{"formula": "wurtzite cadmium sulphide", "case": "+1.6% equibiaxial strain in (0001)", "xc": "GW (G0W0@PBE)", "calculated lowest direct bandgap [eV]": 1.822, "expt.": "unstrained CdS (P63mc): band gap 2.58 eV (at 1.3 K)"}
{"formula": "MgAl3 intermetallic", "sg": "Cmmm", "case": "-1.5% equibiaxial strain in (001)", "xc": "MEAM (force field)", "E(ε) − E(0) [meV atom⁻¹]": 2.516, "mean in-plane normal stress in the tension-positive convention [GPa]": -1.482}
{"formula": "TaSiC2", "sg": "P3m1", "case": "-1.2% equibiaxial strain in (0001)", "xc": "PBEsol", "a-axis length [Å]": 3.155, "c lattice constant [Å]": 16.59, "calculated density [g/cm3]": 8.119, "⟨d_NN⟩ [Å]": 1.951, "min. C–1NN distance [Å]": 1.894, "longest C bond length in the first coordination shell [Å]": 2.144}
{"formula": "InBNSb", "sg": "R3m", "xc": "PBEsol", "formation energy per atom [eV atom⁻¹]": 0.08}
{"formula": "magnesium zinc oxide MgZnO2", "sg": "P3m1", "case": "uniaxially strained by -1% along [0001]", "xc": "PBE", "m_e* [m_0]": 0.27}
{"formula": "face-centered cubic cobalt", "xc": "RPBE", "mean atomic volume [Å³/atom]": 11.2, "expt.": "volume 11.13 Å³/atom (291 K, diffraction)"}
{"formula": "collapsed tetragonal Ca122", "case": "-1.6% equibiaxial strain in (110)", "xc": "TPSS", "mean atomic volume [Å³/atom]": 15.8}
{"formula": "hcp Y", "sg": "P63/mmc", "case": "+1.5% uniaxial strain along [11-20]", "xc": "MEAM (force field)", "wavenumber of the lowest-lying optical phonon at the Brillouin zone centre (negative if imaginary) [cm^-1]": 97.33}
{"formula": "strontium lanthanum niobium oxide Sr2LaNbO6", "sg": "P4/mmm", "xc": "MACE-MPA-0 (machine-learned potential)", "remark": "without LO-TO splitting", "highest Γ-point phonon frequency [cm^-1]": 741}
{"formula": "silver gold nitride AgAu2N", "sg": "P4/mmm", "case": "-0.5% equibiaxial strain in (001)", "xc": "HSE06+D3(BJ)", "calculated electronic band gap [eV]": 0.58}
{"formula": "monoclinic gallium(III) oxide", "case": "+1.5% equibiaxial strain in (010)", "xc": "PBEsol", "mean atomic volume [Å³/atom]": 10.8, "expt.": "unstrained Ga2O3 (C2/m): volume 10.44 Å³/atom (273 K, diffraction)"}
{"formula": "ZnCdGaIn3O8", "sg": "R3m", "xc": "MACE-MPA-0 (machine-learned potential)", "Voigt–Reuss–Hill shear modulus [GPa]": 49.21, "Young's modulus E in the Hill approximation [GPa]": 131.4, "C11 [GPa]": 210.2, "C12 [GPa]": 102.7, "C13 [GPa]": 88.49, "C33 [GPa]": 213.1}
{"formula": "GeSi2C3", "sg": "P63mc", "xc": "r2SCAN", "C33 [GPa]": 548.3, "C44 [GPa]": 160.8, "Poisson's ratio ν_H in the Hill approximation": 0.162, "estimated Vickers hardness (empirical correlation) [GPa]": 28.37, "v_L (polycrystal) [km/s]": 10.52, "polycrystalline shear wave velocity [km/s]": 6.684}
{"formula": "Ga3SbS4", "sg": "I4/mmm", "case": "-1.5% biaxial strain in the (001) plane", "xc": "MACE-MPA-0 (machine-learned potential)", "mean atomic volume [Å³/atom]": 20.6}
{"formula": "Ge3Sn2C3", "sg": "P3m1", "case": "uniaxially strained by +2.4% along [0001]", "xc": "rev-vdW-DF2", "a-axis length [Å]": 3.002, "c lattice constant [Å]": 17.19, "calculated density [g/cm3]": 6.082, "⟨d_NN⟩ [Å]": 2.069, "min. Sn–1NN distance [Å]": 2.222, "longest Sn bond length in the first coordination shell [Å]": 3.002}
{"formula": "W3MoGeSi7", "sg": "Imm2", "xc": "PET-OMat-S (machine-learned potential)", "formation energy per atom [eV atom⁻¹]": -0.31}